Computed values

Formula & Symmetry & System & Functional & Remark & Result & measured \\
\hline
triclinic Sn$_{2}$Ge$_{5}$Si$_{5}$ & P1 & neutral Si antisite on the Sn site (site 2 of 2), cell size N$_{atoms}$ = 36 & PBE0 & - & calculated largest gap near E$_{F}$ 1.375 eV; calculated E$_{gap}$ (HOMO-LUMO) 1.375 eV & - \\
zinc-blende BeSe & F-43m & - & HSE06 & - & calculated largest gap near E$_{F}$ 3.538 eV; calculated E$_{gap}$ (HOMO-LUMO) 3.538 eV & band gap = 4.2 eV \\
Mg4Zn3O7 & C2/m & N substituting for O (site 4 of 4), 1 in 21 & HSE03 & - & calculated largest gap near E$_{F}$ 2.383 eV; calculated E$_{gap}$ (HOMO-LUMO) 1.090 eV; cell spin magnetic moment 1 Bohr magnetons; largest local magnetic moment (spin contribution) 0.461 Bohr magnetons & - \\
orthorhombic In$_{2}$Si$_{25}$C$_{27}$ & Imm2 & dopants close together & r²SCAN & - & calculated largest gap near E$_{F}$ 1.076 eV; calculated E$_{gap}$ (HOMO-LUMO) 0.000 eV & - \\
rhombohedral WSSe & R3m & Te substituting for S, 1 of 12 replaced & PBE+D3(BJ) & - & calculated largest gap near E$_{F}$ 0.848 eV; calculated E$_{gap}$ (HOMO-LUMO) 0.848 eV & WSSe (R3m): optical gap = 1.84 eV (film, 1 layer, photoluminescence band centre) \\
monoclinic Zn$_{2}$GeSiN$_{4}$ & Pc & neutral N-site vacancy (site 2 of 4), cell size N$_{atoms}$ = 32 & PBEsol+D3(BJ) & - & calculated largest gap near E$_{F}$ 1.542 eV; calculated E$_{gap}$ (HOMO-LUMO) 0.101 eV & - \\
monoclinic cesium rubidium indium telluride CsRbIn$_{2}$Te$_{4}$ & C2 & As substituting for Te (site 2 of 2), 1 of 16 replaced & HSE06 & - & calculated largest gap near E$_{F}$ 1.099 eV; calculated E$_{gap}$ (HOMO-LUMO) 0.937 eV; cell spin magnetic moment 1 Bohr magnetons; largest local magnetic moment (spin contribution) 0.393 Bohr magnetons & - \\
monoclinic HZO & Pc & neutral interstitial Hf, cell size N$_{atoms}$ = 24 & HSE06@PBE & - & calculated largest gap near E$_{F}$ 3.299 eV; calculated E$_{gap}$ (HOMO-LUMO) 0.778 eV & - \\
orthorhombic magnesium zinc telluride MgZnTe$_{2}$ & Pmn2$_{1}$ & - & HSE06@PBE & - & calculated largest gap near E$_{F}$ 2.430 eV; calculated E$_{gap}$ (HOMO-LUMO) 2.430 eV & - \\
pyrite-type RuS2 & Pa-3 & neutral S vacancy, 24-atom cell & mBJ & - & calculated largest gap near E$_{F}$ 0.976 eV; calculated E$_{gap}$ (HOMO-LUMO) 0.976 eV & undoped RuS2 (Pa-3): band gap = 1.4 eV \\
hexagonal indium gallium aluminum oxide In$_{2}$GaAlO$_{6}$ & P$\bar{6}$m2 & F substituting for O (next to 3 Al), 5.56% F-doped & LDA & - & calculated largest gap near E$_{F}$ 1.663 eV; calculated E$_{gap}$ (HOMO-LUMO) 0.000 eV & - \\
tetragonal SiC$_{7}$ & P$\bar{4}$2m & -1% biaxial strain in the (001) plane & PBE0@PBE & - & calculated largest gap near E$_{F}$ 4.287 eV; calculated E$_{gap}$ (HOMO-LUMO) 4.287 eV & - \\
α-cristobalite SiO2 & P41212 & neutral Si vacancy, 24-atom cell & HSE06@PBE & - & calculated largest gap near E$_{F}$ 3.521 eV; calculated E$_{gap}$ (HOMO-LUMO) 2.486 eV; cell spin magnetic moment 4 Bohr magnetons; largest local magnetic moment (spin contribution) 0.571 Bohr magnetons & undoped SiO2 (amorphous, fused silica): band gap = 9.0 eV (298 K) \\
rhombohedral cadmium zinc selenide Cd$_{5}$ZnSe$_{6}$ & R3 & - & PBEsol & - & calculated largest gap near E$_{F}$ 0.610 eV; calculated E$_{gap}$ (HOMO-LUMO) 0.610 eV & - \\
KBiF6 & Ia-3 & Cs substituting for K, 1 in 4 & PBE0@PBE & doubtful & calculated largest gap near E$_{F}$ 5.800 eV & - \\
alpha-PbO2-type titanium dioxide & - & neutral H interstitial defect, cell size N$_{atoms}$ = 24 & GFN1-xTB (tight binding) & - & calculated largest gap near E$_{F}$ 2.158 eV; calculated E$_{gap}$ (HOMO-LUMO) 0.000 eV & TiO2 (Pbcn): optical gap = 3.18 eV (nanostructure, roughly, taken as an indirect gap, at an unstated temperature, by EELS and diffuse reflectance, on a nanocrystalline powder) \\
trigonal magnesium cadmium zinc telluride MgCdZnTe$_{3}$ & P3m1 & neutral Te-site vacancy (next to 4 Mg), cell size N$_{atoms}$ = 48 & r²SCAN & - & calculated largest gap near E$_{F}$ 1.326 eV; calculated E$_{gap}$ (HOMO-LUMO) 1.326 eV & - \\
cinnabar-type HgSe & P3121 & neutral Se-on-Hg antisite, 24-atom cell & PBEsol & - & calculated largest gap near E$_{F}$ 0.307 eV; calculated E$_{gap}$ (HOMO-LUMO) 0.307 eV & undoped HgSe (F-43m): band gap = 0.0 eV (zero-gap material) \\
orthorhombic W$_{2}$SSe$_{3}$ & Pmn2$_{1}$ & - & HSE06 & doubtful: the step to a band edge, which was taken from another method's bands, may not hold here & calculated largest gap near E$_{F}$ 1.431 eV; calculated E$_{gap}$ (HOMO-LUMO) 1.431 eV & - \\
rhombohedral Ga$_{4}$P$_{3}$As & R$\bar{3}$m & - & PBE & - & calculated largest gap near E$_{F}$ 0.511 eV; calculated E$_{gap}$ (HOMO-LUMO) 0.511 eV & GaP0.75As0.25 (alloy, F-43m): band gap = 2.12 eV (300 K, indirect, single-crystal epitaxial film, optical measurement) \\
trigonal magnesium cadmium selenide MgCd$_{2}$Se$_{3}$ & P3m1 & S substituting for Se (next to 4 Cd), 1 of 12 replaced & r²SCAN & - & calculated largest gap near E$_{F}$ 1.483 eV; calculated E$_{gap}$ (HOMO-LUMO) 1.483 eV & - \\
HfTiSi2C4 & P3m1 & In substituting for Si (site 1 of 2), 1 in 8 & PBEsol & - & calculated largest gap near E$_{F}$ 0.694 eV; calculated E$_{gap}$ (HOMO-LUMO) 0.000 eV & - \\
monoclinic ZnN$_{4}$H$_{8}$Br$_{2}$ & C2/m & - & PBE0@PBE & - & calculated largest gap near E$_{F}$ 6.524 eV; calculated E$_{gap}$ (HOMO-LUMO) 6.524 eV & - \\
orthorhombic magnesium zinc oxide MgZnO$_{2}$ & Amm2 & B substituting for Zn (site 3 of 3), 1 of 6 replaced & PBEsol+D3(BJ) & - & calculated largest gap near E$_{F}$ 1.162 eV; calculated E$_{gap}$ (HOMO-LUMO) 0.000 eV & MgZnO2 (alloy, P63mc): band gap = 4.5 eV (film) \\
trigonal SnSi$_{2}$C$_{3}$ & P3m1 & - & PBEsol & - & calculated largest gap near E$_{F}$ 0.614 eV; calculated E$_{gap}$ (HOMO-LUMO) 0.614 eV & - \\
trigonal Mo$_{4}$SeTe$_{7}$ & P3m1 & I substituting for Te (site 3 of 7), 1 of 21 replaced & HSE06 & doubtful: the moment doesn't fit the electron count, so bands are partly filled on this k-mesh & calculated largest gap near E$_{F}$ 0.528 eV; calculated E$_{gap}$ (HOMO-LUMO) 0.000 eV; cell spin magnetic moment 0.508 Bohr magnetons; largest local magnetic moment (spin contribution) 0.098 Bohr magnetons & - \\
rhombohedral indium gallium oxide InGa$_{3}$O$_{6}$ & R3 & neutral F interstitial defect, cell size N$_{atoms}$ = 40 & PBEsol & - & calculated largest gap near E$_{F}$ 1.899 eV; calculated E$_{gap}$ (HOMO-LUMO) 0.000 eV & (In0.25Ga0.75)2O3 (alloy): band gap = 4.55 eV (film) \\
HfGeO4 & I41/a & neutral O vacancy, 24-atom cell & HSE06@PBE & - & calculated largest gap near E$_{F}$ 4.216 eV; calculated E$_{gap}$ (HOMO-LUMO) 4.216 eV & - \\
monoclinic cadmium mercury telluride Cd$_{3}$HgTe$_{4}$ & Pm & - & PBE0@PBE & - & calculated largest gap near E$_{F}$ 1.843 eV; calculated E$_{gap}$ (HOMO-LUMO) 1.843 eV & Cd0.75Hg0.25Te (alloy, F-43m): optical gap = 1.03 eV (film, electrodeposited, annealed at 300 C, optical absorption) \\
monoclinic Al$_{8}$As$_{7}$Sb & C2 & - & r²SCAN & - & calculated largest gap near E$_{F}$ 1.644 eV; calculated E$_{gap}$ (HOMO-LUMO) 1.644 eV & - \\
h-scandium nitride & P6$_{3}$/mmc & Ga substituting for Sc, 1 of 16 replaced & HSEsol & - & calculated largest gap near E$_{F}$ 1.603 eV; calculated E$_{gap}$ (HOMO-LUMO) 1.603 eV & undoped ScN (Fm-3m): band gap = 0.9 eV \\
trigonal Zn$_{2}$SeTe & P3m1 & neutral Te-site vacancy, cell size N$_{atoms}$ = 36 & PBE & - & calculated largest gap near E$_{F}$ 0.892 eV; calculated E$_{gap}$ (HOMO-LUMO) 0.892 eV & undoped ZnSe0.5Te0.5 (alloy, F-43m): band gap = 2.3 eV \\